Computed values

We ran r2SCAN's bands fitted to HSE06's (with spin-orbit coupling) on half-Heusler FeTeZr (temperature: 600, bands: hse06, doping: 21) and found that its band gap of the bands used, in HSE06 with spin-orbit coupling, negative for an overlap is 1.84 eV. We ran hybrid DFT (HSE06) on GaAlO3 (P63/mmc) and found that its computed least direct gap is 5.10 eV, its computed band gap with spin-orbit coupling is 5.09 eV, its density is 5.07 g/cm³ and its energy above competing phases is 52 meV/atom. In experiments on GaAlO3 (alloy, R-3c), the band gap is 6.45 eV (film, XPS energy-loss onset). We ran strained cells' levels (r2SCAN, without spin-orbit coupling) on InNOZn (Pca2<sub>1</sub>, #29) and found that its holes' deformation potential is 0.9 eV. When L12 Fe<sub>3</sub>Ga is calculated with DFT (r2SCAN), the density is 8.16 g/cm³, the energy above competing phases is -26 meV/atom, the cohesive energy is 4.33 eV/atom and the states at Fermi level is 0.39 per eV per atom. We ran DFT (r2SCAN) on Ba3MoN3 (P63/m) and found that its density is 5.31 g/cm³, its energy above competing phases is 20 meV/atom, its cohesive energy is 4.64 eV/atom and its states at Fermi level is 0.13 per eV per atom. When RbSn<sub>2</sub>P<sub>2</sub> (rubidium tin phosphide) (R-3m, #166) is calculated with DFT (r2SCAN), the magnetic moment is 0.0 μB per atom. We ran Boltzmann equation in r2SCAN on PdPt<sub>7</sub>S<sub>8</sub> (palladium platinum sulfide) (P-4, #81) (temperature: 300) and found that its mean lattice thermal conductivity in r2SCAN at 300 K is 24.9 W/(m K), its lattice thermal conductivity in its worst direction at 300 K by the Boltzmann equation in r2SCAN is 24.79 W/(m K), its ratio of the best direction's lattice thermal conductivity to the worst's at 300 K by the Boltzmann equation in r2SCAN is 1.01, its mean width of the phonons, as a share of their frequency, at 300 K by the Boltzmann equation in r2SCAN is 0.18 % and its share of the lattice thermal conductivity that is tunnelling between modes at 300 K by the Boltzmann equation in r2SCAN is 0.40 %. We ran r2SCAN+rVV10 on Be<sub>4</sub>VS<sub>5</sub> (beryllium vanadium sulfide) (P3m1, #156) and found that its magnetic moment is 0.0 μB per atom. When RuOs3Al12 (Amm2) is calculated with hybrid DFT (HSE06), the computed band gap is 0.7 eV. We ran evGW0 from r2SCAN on SnS (tin sulfide) (P2<sub>1</sub>3, #198) and found that its least direct gap by evGW0 is 2.43 eV. When SnS (α, orthorhombic) is measured, the smallest direct gap is 1.3 eV. When Bi<sub>2</sub>S<sub>3</sub> (bismuth sulfide) (R-3m, #166) is calculated with HSE06+D3, the computed least direct gap is 1.11 eV, the density is 6.90 g/cm³ and the energy above competing phases is 49 meV/atom. As measured, Bi2S3 (Pnma) has a smallest direct gap of 1.7 eV (electrodeposited film) and a density of 7 g/cm³. We ran DFT (r2SCAN) on the (110) surface of CsO<sub>3</sub>RbSi (C2/m, #12) and found that its surface energy is 0.3 J/m². When RbInS<sub>2</sub> (rubidium indium sulfide) (C2/c, #15) is calculated with r2SCAN+rVV10, the density is 3.73 g/cm³, the energy above competing phases is -58 meV/atom and the cohesive energy is 3.58 eV/atom. We ran DFT (r2SCAN) on LaN<sub>2</sub> (lanthanum nitride) (C2/c, #15) and found that its magnetic moment is 0.0 μB per atom. When Sr<sub>4</sub>BiO<sub>7</sub> (strontium bismuth oxide) (P2<sub>1</sub>, #4) is calculated with DFT (r2SCAN), the volume is 16 Å³ per atom. We ran DFT (r2SCAN) on Ga3Mo4Se11 (P321) and found that its electronic permittivity by r2SCAN is 10.09.